ZrMn3Rh4 in Im-3m by DFT-r2SCAN -> magnetization 1.34 T, spin polarization of the density of states at the Fermi level 52 %
Ce1 K3 La2 Te6 in C2/m, no. 12 by r²SCAN+rVV10 -> magnetization 0.025 T
Ce3 Pu1 Rb4 Te8 in R-3m, no. 166 by r²SCAN+rVV10 -> magnetization 0.074 T
SrPuO3 in Pnma by r²SCAN+U -> magnetization 0.59 T
In2 Pt1 Sr5 in Pbam, no. 55 by DFT-r2SCAN -> magnetization 0.024 T, spin polarization of the density of states at the Fermi level -9 %
Al2 Cu4 Mn1 Ti1 in P4/mmm, no. 123 by DFT-r2SCAN -> magnetization 0.45 T, spin polarization of the density of states at the Fermi level 27 %
Co2 Ni1 Pd8 in C2/m, no. 12 by DFT-r2SCAN -> magnetization 0.59 T, spin polarization of the density of states at the Fermi level -69 %
Ni1 O2 Pt1 in R-3m, no. 166 by r²SCAN+U -> magnetization 0.28 T, spin polarization of the density of states at the Fermi level 79 %
Ba20 Ga5 O44 Rh7 in Pm, no. 6 by DFT-r2SCAN -> magnetization 0.11 T, spin polarization of the density of states at the Fermi level -100 %
AgMn3O8 in C2/m by r²SCAN+U -> magnetization 0.47 T, spin polarization of the density of states at the Fermi level 100 %
Ce1 F7 Hf1 in P2_1, no. 4 by r²SCAN+U -> magnetization 0.076 T
F11 Zn1 Zr2 in C2/c, no. 15 by DFT-r2SCAN -> magnetization 0.061 T
KMn2O(HPO4)(PO4) in P21/m by r²SCAN+U -> magnetization 0.51 T
Te8 V5 in C2/m, no. 12 by r²SCAN+rVV10 -> magnetization 0.33 T, spin polarization of the density of states at the Fermi level 80 %
Sr3EuHf4O12 in Pm by DFT-r2SCAN -> magnetization 0.30 T
Ba1 Cl8 Fe2 Tl1 in C2/m, no. 12 by r²SCAN+U+rVV10 -> magnetization 0.30 T, spin polarization of the density of states at the Fermi level -100 %
Bi2 Ca1 O6 Sc1 in R3, no. 146 by DFT-r2SCAN -> magnetization 0.081 T
Rb1 S1 Se1 U1 in R3m, no. 160 by r²SCAN+rVV10 -> magnetization 0.29 T, spin polarization of the density of states at the Fermi level 100 %
VW2MnB4 in Pmm2 by DFT-r2SCAN -> magnetization 0.41 T, spin polarization of the density of states at the Fermi level 8 %
Eu1 O7 Si2 V1 in C2, no. 5 by r²SCAN+U -> magnetization 0.72 T, spin polarization of the density of states at the Fermi level 100 %
Ni2 Pt1 in C2/m, no. 12 by DFT-r2SCAN -> magnetization 0.62 T, spin polarization of the density of states at the Fermi level -74 %
Al3 Gd2 Ru1 in P6_3/mmc, no. 194 by DFT-r2SCAN -> magnetization 1.47 T, spin polarization of the density of states at the Fermi level 11 %
V3MoSe8 in Pm by r²SCAN+rVV10 -> magnetization 0.13 T, spin polarization of the density of states at the Fermi level -12 %
C8H8CuN10O4 in P2_1/c, no. 14 by r²SCAN+rVV10 -> magnetization 0.037 T
Co2 Ir1 Ti3 in P-3m1, no. 164 by DFT-r2SCAN -> magnetization 0.37 T, spin polarization of the density of states at the Fermi level 69 %
TlCuVCl5 in C2/c by r²SCAN+U+rVV10 -> magnetization 0.12 T
Ce1 Cu1 Sn1 in P6_3/mmc, no. 194 by DFT-r2SCAN -> magnetization 0.17 T, spin polarization of the density of states at the Fermi level 43 %; vs experiment: saturation moment per atom 0.3333 μB (in a saturating field, 5 K, VSM magnetisation at 80 kOe)
Ni1 Rh3 Sr2 in R-3m, no. 166 by DFT-r2SCAN -> magnetization 0.014 T, spin polarization of the density of states at the Fermi level -15 %
Cr2 S6 Te1 Tl2 in C2/m, no. 12 by DFT-r2SCAN -> magnetization 0.27 T
I6 Rb1 Ti1 Tl2 in P1, no. 1 by r²SCAN+U+rVV10 -> magnetization 0.027 T
Cu3 Mg2 Y3 in P6_3/mcm, no. 193 by DFT-r2SCAN -> magnetization 0.021 T, spin polarization of the density of states at the Fermi level 2 %
Ce1 O1 Sb1 Zn1 in P4/nmm, no. 129 by DFT-r2SCAN -> magnetization 0.14 T, spin polarization of the density of states at the Fermi level 84 %